Rh4InAl3 in P4/mmm, -2% biaxial strain in the (001) plane; PET-OMAD-S (machine-learned potential); volume 13.8 Å³/atom
NiDySb in P4_2/mmc; DFT (PBEsol); volume 21.7 Å³/atom [experimental value: NiDySb (F-43m): volume = 20.92 Å³/atom (diffraction)]
Hf5MoC4N2 in C2/m; BEEF-vdW; volume 11.9 Å³/atom
AgCoW2 in Pmm2; EAM (force field); volume 16.0 Å³/atom
Fr2AsOF5 in I4mm, at 6 GPa; PET-MAD-S 1.6 (machine-learned potential); volume 17.8 Å³/atom
ordered Si0.5Ge0.4Sn0.1 in Imm2; GFN1-xTB (tight binding); volume 23.7 Å³/atom
Ga3TiZr2 in P4/mmm; HSE12s; volume 17.9 Å³/atom
AgCo4WNb2 in Pmmm, ε_[100] = -3%, uniaxial; PET-OMat-S (machine-learned potential); volume 13.7 Å³/atom
Ge6Se5Te in C2/m; DFT (PBEsol); volume 22.2 Å³/atom
SnAg2MgS4 in P-42m; SevenNet-l3i5 (machine-learned potential); volume 24.6 Å³/atom
C14H12O8S4 in P-1, at 1.5 GPa; r2SCAN+D4; volume 10.1 Å³/atom [experimental value: C14H12O8S4 (P-1) at ambient pressure: volume = 11.43 Å³/atom (100 K, diffraction)]
Fe5WSi4 in P4/mmm; HSE06 hybrid DFT; volume 10.5 Å³/atom
Ni3Pt2Fe3 in P-4m2; r2SCAN meta-GGA; volume 12.5 Å³/atom
Nb7Mo in P4/mmm, +0.75% biaxial strain in the (110) plane; HSE06 hybrid DFT; volume 17.5 Å³/atom
Mg4RhPd2Ag in R-3m; r2SCAN meta-GGA; volume 15.9 Å³/atom
CoPb2SbO6 in Fm-3m; mBEEF (remark: doubtful: the cells may be in different spin or electronic states, so their differences needn't come from the stated change); volume 12.7 Å³/atom
ilmenite magnesium titanate; HSE06 hybrid DFT; volume 10.2 Å³/atom [experimental value: volume = 10.26 Å³/atom (diffraction)]
V5Nb in P-3m1; DFT (PBEsol); volume 13.7 Å³/atom
W3CrC2N2 in P-6m2; DFT (PBEsol); volume 9.7 Å³/atom
Mg2Cd3Se3TeS in Cm; DFT (PBEsol); volume 27.7 Å³/atom
CdPb3S2Se2 in R3m, -0.75% biaxial strain parallel to (11-20); PET-OMAD-S (machine-learned potential); volume 25.2 Å³/atom
Al2CoRh in Fm-3m; PET-OMat-S (machine-learned potential); volume 12.6 Å³/atom
C4H10N2O4 in P2_12_12_1, -0.5% biaxial strain parallel to (001); HSE06+D3; volume 7.7 Å³/atom [experimental value: unstrained C4H10N2O4 (P212121): volume = 8.11 Å³/atom (diffraction)]
MgSn2O3 in C2/m, -1% biaxial strain in the (001) plane; PET-MAD-S 1.6+D3(BJ) (machine-learned potential); volume 16.3 Å³/atom
S (sulfur) in P2_1/c, at 6 GPa; r2SCAN+D3(BJ); volume 19.8 Å³/atom [experimental value: S (Fddd) at ambient pressure: volume = 25.76 Å³/atom (298 K, diffraction)]
beta-gallium telluride, at 4 GPa; rev-vdW-DF2; volume 27.5 Å³/atom [experimental value: GaTe (C2/m) at ambient pressure: volume = 29.94 Å³/atom (diffraction)]
Zr3S3Se2Te in Cm, -1.5% biaxial strain in the (001) plane; r2SCAN+D3(BJ); volume 24.8 Å³/atom
In4CuAg2 in C2/m, at 2 GPa; r2SCAN meta-GGA; volume 20.6 Å³/atom
RhCo2PdO6 in R3, R3 ordered phase, 100% dissimilar pairs; CHGNet 0.3.0 (machine-learned potential); volume 10.5 Å³/atom
Ni2VAl in Fm-3m; DFT (PBEsol); volume 11.8 Å³/atom
CsCl-type cobalt monosilicide in Pm-3m, ferromagnetically ordered; rVV10; volume 10.9 Å³/atom
IrBaK2O5 in Immm, +1% biaxial strain parallel to (001); r2SCAN meta-GGA; volume 16.1 Å³/atom